Calculated properties

Calculations on Zr5CN4 [R-3m] (biaxially strained by +1.6% in the (10-10) plane, cell otherwise fixed) with DFT-PBEsol yield a density of states within about 0.2 eV of the Fermi level of 0.336 states/eV per atom, an energy relative to the unstrained cell of 11.16 meV/atom and a mean in-plane stress, positive in tension of 9.121 GPa.
With PET-OMat-S (machine-learned potential), we obtain for MgSnN2 [P3m1] (at the lattice parameters of MgGeN2) a shear modulus (Hill average) of 50.38 GPa, a Young's modulus (Hill average) of 140.3 GPa, an elastic constant C11 of 312.4 GPa, an elastic constant C12 of 196.0 GPa, an elastic constant C13 of 157.3 GPa and an elastic constant C33 of 314.1 GPa.
Calculations on Co2Si [P63/mmc] with DFT-PBE yield a volume of 10.7 Å³ per atom. In the lab, Co2Si (Pnma) shows a volume of 10.89 Å³/atom (diffraction).
Calculations on LiCrS2 [P-3m1] with DFT-PBE (remark: not the ground state) yield a largest spin moment on one atom of 2.889 μB. In experiments on it, the ordered moment is 2.26 μB (powder, for Cr, neutron diffraction).
With PET-MAD-S 1.6 (machine-learned potential), we obtain for rock-salt CdSe a bulk modulus of 63 GPa. When it is measured, the bulk modulus is 74 GPa (6-coordinate, high-pressure phase).
Calculations on CoNiAl4 [P4/nmm] with DFT-PBE yield a volume of 15.2 Å³ per atom.
Calculations on delta-MoN [P63mc] with DFT-PBEsol yield a lattice constant a of 5.681 Å, a lattice constant c of 5.631 Å, a density of 9.280 g/cm³, a mean distance to the nearest neighbour of 2.134 Å, a shortest distance from N to its first shell of neighbours of 2.121 Å and a longest distance from N to its first shell of neighbours of 2.202 Å. Experiment gives MoN (P63mc) a = 5.725, c = 5.608 Å (hexagonal, N superlattice). Experiment gives MoN (hexagonal) a density of 9.18 g/cm³ (theoretical density).
With optB88-vdW, we obtain for B2 RuAl an elastic constant C44 of 114.8 GPa, a Poisson's ratio (Hill average) of 0.282, a longitudinal speed of sound in a polycrystal of 6.553 km/s, a transverse speed of sound in a polycrystal of 3.613 km/s and an elastic Debye temperature of 501.6 K. As measured, it has a Poisson's ratio of 0.28 (polycrystal, experimental column of Table 8).
Calculations on KRbInLiCl6 [F-43m] with PET-OMat-S (machine-learned potential) (remark: without LO-TO splitting) yield a highest zone-center phonon of 279 cm⁻¹.
Calculations on TiNiGeV [Pmn21] with PET-OMat-S (machine-learned potential) yield a volume of 13.9 Å³ per atom.
Calculations on KRuMnAs2 [I-4m2] with DFT-PBE (remark: doubtful: it includes the strain energy of another functional's geometry) yield a formation energy of -0.37 eV per atom.
Calculations on Sc2InN3 [P-3m1] (+3.6% shear strain between [0001] and [1-100]) with DFT-PBE yield an electron effective mass of 0.36 electron masses.